Calculated properties

crystal & symmetry & observed & method & remark & result \\
\hline
thiospinel CuTi₂S₄ & - & - & r2SCAN & - & largest atomic moment 0.31 μB; magnetisation 0.07 T; size of the spin polarisation at Fermi level 55 %; lead of parallel spins over the best other order 7 meV per magnetic atom \\
rhombohedral bismuth iron oxide & #161 & ordered moment 3.8 μB (for Fe, approximate); BiFeO3 (R3c): saturation magnetisation 0.03213 T (298 K, weak ferromagnetism of thin film, fields up to 10 kOe, VSM) & r2SCAN+U & - & largest atomic moment 3.90 μB; magnetisation 0.00 T; lead of parallel spins over the best other order -210 meV per magnetic atom \\
CuAu-I-type platinum manganese & - & ordered moment 4.3 μB (for Mn, neutron diffraction) & r2SCAN & - & largest atomic moment 4.10 μB; magnetisation 0.00 T; size of the spin polarisation at Fermi level 0.00 %; lead of parallel spins over the best other order -123 meV per magnetic atom \\
LaMg₄Ni & #189 & - & r2SCAN & the magnetic order is undecided & largest atomic moment 0.26 μB; magnetisation 0.05 T; size of the spin polarisation at Fermi level 4 %; lead of parallel spins over the best other order 2 meV per magnetic atom \\
Ba₈HgN₄ & #166 & - & r2SCAN+rVV10 & the magnetic order is undecided & largest atomic moment 0.16 μB; magnetisation 0.00 T; size of the spin polarisation at Fermi level 0.00 %; lead of parallel spins over the best other order -2 meV per magnetic atom \\
Cu3MgFe2O8 & C2/m & - & r2SCAN+U & - & largest atomic moment 3.62 μB; magnetisation 0.00 T; size of the spin polarisation at Fermi level 0.00 %; lead of parallel spins over the best other order -58 meV per magnetic atom \\
Co₄Ni₃ & #166 & - & r2SCAN+rVV10 & - & largest atomic moment 1.95 μB; magnetisation 1.47 T; size of the spin polarisation at Fermi level 69 %; lead of parallel spins over the best other order 47 meV per magnetic atom \\
AlV₂O₄ & #227 & - & r2SCAN & - & largest atomic moment 1.77 μB; magnetisation 0.00 T; size of the spin polarisation at Fermi level 0.00 %; lead of parallel spins over the best other order -219 meV per magnetic atom \\
MnFeB₂ & #26 & MnFeB2 (alloy, Pnma): saturation moment per atom 0.6816 μB (magnetometry) & r2SCAN & - & largest atomic moment 2.45 μB; magnetisation 1.53 T; size of the spin polarisation at Fermi level 11 %; lead of parallel spins over the best other order 56 meV per magnetic atom \\
MnAsO4 & P21/c & - & r2SCAN & - & largest atomic moment 3.24 μB; magnetisation 0.00 T; lead of parallel spins over the best other order -1 meV per magnetic atom \\
CeRh₂Si & #63 & - & r2SCAN & the magnetic order is undecided & largest atomic moment 0.78 μB; magnetisation 0.00 T; size of the spin polarisation at Fermi level 0.00 %; lead of parallel spins over the best other order -2 meV per magnetic atom \\
ilmenite NiTiO3 & R-3 & ordered moment 2.3 μB (for Ni, neutron diffraction), saturation moment per atom 0.446 μB (in a saturating field, 1.5 K, pulsed-field magnetisation) & r2SCAN+U & - & largest atomic moment 1.69 μB; magnetisation 0.00 T; lead of parallel spins over the best other order -2 meV per magnetic atom \\
Bi₄Ru₆O₁₉ & #1 & - & r2SCAN & - & largest atomic moment 0.92 μB; magnetisation 0.00 T \\
CaCu5-type LaNi5 & P6/mmm & - & r2SCAN & - & largest atomic moment 0.50 μB; magnetisation 0.25 T; size of the spin polarisation at Fermi level 56 %; lead of parallel spins over the best other order 25 meV per magnetic atom \\
MnCoGa & P-3m1 & - & r2SCAN & - & largest atomic moment 3.54 μB; magnetisation 0.00 T; size of the spin polarisation at Fermi level 0.00 %; lead of parallel spins over the best other order -25 meV per magnetic atom \\
GdBO3 & C2/c & saturation moment per atom 1.32 μB (powder, 2 K, magnetisation saturated in 9 T) & r2SCAN & the magnetic order is undecided & largest atomic moment 6.87 μB; magnetisation 0.48 T; lead of parallel spins over the best other order -2 meV per magnetic atom \\
Ba₃Pt₂O₇ & #9 & - & r2SCAN & the magnetic order is undecided & largest atomic moment 0.31 μB; magnetisation 0.06 T; lead of parallel spins over the best other order 1 meV per magnetic atom \\
Gd₂Os & #62 & - & r2SCAN+rVV10 & the magnetic order is undecided & largest atomic moment 7.13 μB; magnetisation 2.37 T; size of the spin polarisation at Fermi level 33 %; lead of parallel spins over the best other order 4 meV per magnetic atom \\
Cs₂NiCl₅ & #123 & - & r2SCAN & - & largest atomic moment 0.80 μB; magnetisation 0.00 T; lead of parallel spins over the best other order -144 meV per magnetic atom \\
La₃HgO₂ & #12 & - & r2SCAN & the magnetic order is undecided & largest atomic moment 0.05 μB; magnetisation 0.02 T; size of the spin polarisation at Fermi level 18 % \\
La₂Te & #62 & - & r2SCAN+rVV10 & the magnetic order is undecided & largest atomic moment 0.24 μB; magnetisation 0.00 T; size of the spin polarisation at Fermi level 0.00 %; lead of parallel spins over the best other order -2 meV per magnetic atom \\
Mg₁₆TiAl₁₂ & #217 & - & r2SCAN & the magnetic order is undecided & largest atomic moment 0.87 μB; magnetisation 0.02 T; size of the spin polarisation at Fermi level 16 %; lead of parallel spins over the best other order 1 meV per magnetic atom \\
UPt₆Cu & #123 & - & r2SCAN & - & largest atomic moment 1.09 μB; magnetisation 0.00 T; size of the spin polarisation at Fermi level 0.00 %; lead of parallel spins over the best other order -7 meV per magnetic atom \\
CdRuO₄ & #13 & - & r2SCAN & - & largest atomic moment 0.79 μB; magnetisation 0.00 T; lead of parallel spins over the best other order -47 meV per magnetic atom \\